First-principles data

Cd<sub>3</sub>S<sub>2</sub>Se [Cm] was studied in MS2, where its calculated largest eigenvalue gap in the neighborhood of the Fermi level equals 1.279 eV and its calculated HOMO-LUMO gap equals 1.279 eV.

Sn substituting for Al in GaAlPAs [R3m] (1 in 7) was studied in r2SCAN, where its calculated largest eigenvalue gap in the neighborhood of the Fermi level equals 1.580 eV and its calculated HOMO-LUMO gap equals 0.000 eV.

HfSnS<sub>4</sub> [P-3m1] was studied in rSCAN, where its calculated largest eigenvalue gap in the neighborhood of the Fermi level equals 1.270 eV and its calculated HOMO-LUMO gap equals 1.270 eV.

Within HSE06, a neutral Cl vacancy (Vac<sub>Cl</sub>) (5-fold site) in Li<sub>6</sub>VCl<sub>8</sub> Suzuki phase (supercell size: 30 atoms) is found to have a calculated largest eigenvalue gap in the neighborhood of the Fermi level of 2.255 eV, a calculated HOMO-LUMO gap of 1.787 eV, a cell spin magnetic moment of 7 μ_B and a maximum spin magnetic moment on a single atom of 2.916 μ_B.

Within PBE0, Se on the Te site (Se<sub>Te</sub>) (next to 3 Mo) in ordered W<sub>0.5</sub>Mo<sub>0.5</sub>Te<sub>2</sub> [P-6m2] (site fraction 1/16) is found to have a calculated largest eigenvalue gap in the neighborhood of the Fermi level of 1.876 eV and a calculated HOMO-LUMO gap of 1.876 eV.

A neutral Ga antisite on the Al site (Ga<sub>Al</sub>) (site 3 of 5) in GaAl<sub>5</sub>P<sub>6</sub> [P1] (supercell size: 48 atoms) was studied in PBEsol, where its calculated largest eigenvalue gap in the neighborhood of the Fermi level equals 1.454 eV and its calculated HOMO-LUMO gap equals 1.454 eV.

Within PBE+D4, a neutral B antisite on the P site (B<sub>P</sub>) (next to 3 Al and 1 Ga) in Al<sub>6</sub>GaBP<sub>8</sub> [I-4m2] (supercell size: 32 atoms) is found to have a calculated largest eigenvalue gap in the neighborhood of the Fermi level of 0.929 eV and a calculated HOMO-LUMO gap of 0.000 eV.

Within rSCAN, Ge<sub>3</sub>Si<sub>11</sub> [Cm] (remark: doubtful: the k-points may have missed a band edge, or a crossing of bands) is found to have a calculated largest eigenvalue gap in the neighborhood of the Fermi level of 0.804 eV and a calculated HOMO-LUMO gap of 0.804 eV.

Measurements on Mo0.5W0.5Se2 (monolayer, P63/mmc) find an optical gap of 1.57 eV (monolayer, 300 K, photoluminescence). Within PBE, WMoSe4 [P-6m2] is found to have a calculated largest eigenvalue gap in the neighborhood of the Fermi level of 0.790 eV and a calculated HOMO-LUMO gap of 0.790 eV.

In the lab, undoped Si3N4 (amorphous) shows a band gap of 5.0 eV (298 K). S on the N site (S<sub>N</sub>) (site 1 of 2) in beta-Si<sub>3</sub>N<sub>4</sub> [P6<sub>3</sub>/m] (site fraction 1/24) was studied in PBE0@PBE, where its calculated largest eigenvalue gap in the neighborhood of the Fermi level equals 3.616 eV, its calculated HOMO-LUMO gap equals 1.491 eV, its cell spin magnetic moment equals 1 μ_B and its maximum spin magnetic moment on a single atom equals 0.048 μ_B.

Measurements on undoped Cu2ZnSiSe4 (wurtz-stannite, Pmn21) find a band gap of 2.15 eV (indirect, E perpendicular to c, extrapolated to 0 K). A neutral Zn antisite on the Si site (Zn<sub>Si</sub>) in kesterite-type Cu<sub>2</sub>ZnSiSe<sub>4</sub> (supercell size: 32 atoms) was studied in PBE, where its calculated largest eigenvalue gap in the neighborhood of the Fermi level equals 0.734 eV and its calculated HOMO-LUMO gap equals 0.000 eV.

Within HSE06, Br on the S site (Br<sub>S</sub>) (site 1 of 3) in a sheet of Mo<sub>3</sub>SeS<sub>5</sub> (20% Br doping) is found to have a calculated largest eigenvalue gap in the neighborhood of the Fermi level of 1.719 eV and a calculated HOMO-LUMO gap of 0.000 eV.

As measured, In0.2Ga0.8N (alloy, P63mc) has a band gap of 2.58 eV (film, 51 nm, band-edge photoluminescence peak). Within HSE06, the neutral Ga self-interstitial (Ga<sub>i</sub>) in ordered In<sub>0.2</sub>Ga<sub>0.8</sub>N [I-4] (supercell size: 30 atoms) is found to have a calculated largest eigenvalue gap in the neighborhood of the Fermi level of 0.832 eV, a calculated HOMO-LUMO gap of 0.536 eV, a cell spin magnetic moment of 0.998 μ_B and a maximum spin magnetic moment on a single atom of 0.146 μ_B.

Within rSCAN, Cs2SnSe3 [C2/m] is found to have a calculated largest eigenvalue gap in the neighborhood of the Fermi level of 2.194 eV and a calculated HOMO-LUMO gap of 2.194 eV.

Measurements on ZnS (F-43m) find a band gap of 3.6 eV (sphalerite, at Γ). Within HSE06@PBE, zincblende ZnS [F-43m] is found to have a calculated largest eigenvalue gap in the neighborhood of the Fermi level of 3.399 eV and a calculated HOMO-LUMO gap of 3.399 eV.

A neutral O vacancy (V<sub>O</sub>) (next to 2 Zr) in ordered Hf<sub>0.25</sub>Zr<sub>0.75</sub>O<sub>2</sub> [I-42m] (supercell size: 24 atoms) was studied in HSE06@PBE, where its calculated largest eigenvalue gap in the neighborhood of the Fermi level equals 3.442 eV and its calculated HOMO-LUMO gap equals 1.867 eV.

Al on the Ge site (Al<sub>Ge</sub>) (site 1 of 2) in ordered Ge<sub>0.75</sub>Si<sub>0.25</sub>O<sub>2</sub> [Cmmm] (site fraction 1/6) was studied in optB88-vdW (remark: doubtful), where its calculated largest eigenvalue gap in the neighborhood of the Fermi level equals 1.793 eV.

In experiments on undoped HfO2 (P21/c), the band gap is 5.9 eV. Within PBE0, a neutral O vacancy (V<sub>O</sub>) (4-fold site) in monoclinic HfO<sub>2</sub> (supercell size: 24 atoms) (remark: doubtful) is found to have a calculated largest eigenvalue gap in the neighborhood of the Fermi level of 3.103 eV.

Within r2SCAN, a neutral S vacancy (V<sub>S</sub>) in a sheet of PdS<sub>2</sub> (supercell size: 24 atoms) is found to have a calculated largest eigenvalue gap in the neighborhood of the Fermi level of 0.747 eV and a calculated HOMO-LUMO gap of 0.747 eV.

Experimentally, undoped CdS (sphalerite, F-43m) has a band gap of 2.42 eV (298 K). Cl on the S site (Cl<sub>S</sub>) in zincblende CdS [F-43m] (site fraction 1/16) was studied in PBEsol, where its calculated largest eigenvalue gap in the neighborhood of the Fermi level equals 0.960 eV and its calculated HOMO-LUMO gap equals 0.000 eV.

Within HSE06, K<sub>2</sub>SnAs<sub>2</sub> [C2/c] is found to have a calculated largest eigenvalue gap in the neighborhood of the Fermi level of 1.645 eV and a calculated HOMO-LUMO gap of 1.645 eV.

Bi<sub>2</sub>Sb<sub>4</sub>Se<sub>2</sub>Te<sub>7</sub> [P1] was studied in PBE0, where its calculated largest eigenvalue gap in the neighborhood of the Fermi level equals 0.946 eV and its calculated HOMO-LUMO gap equals 0.946 eV.

Measurements on GaP (phase not stated) find a band gap of 2.34 eV (1.6 K, donor-acceptor pair luminescence). GaP [R-3m] was studied in HSE06@PBE, where its calculated largest eigenvalue gap in the neighborhood of the Fermi level equals 1.375 eV and its calculated HOMO-LUMO gap equals 1.375 eV.

Within r2SCAN, ordered InP<sub>0.25</sub>As<sub>0.75</sub> [P-4m2] is found to have a calculated largest eigenvalue gap in the neighborhood of the Fermi level of 0.297 eV and a calculated HOMO-LUMO gap of 0.297 eV.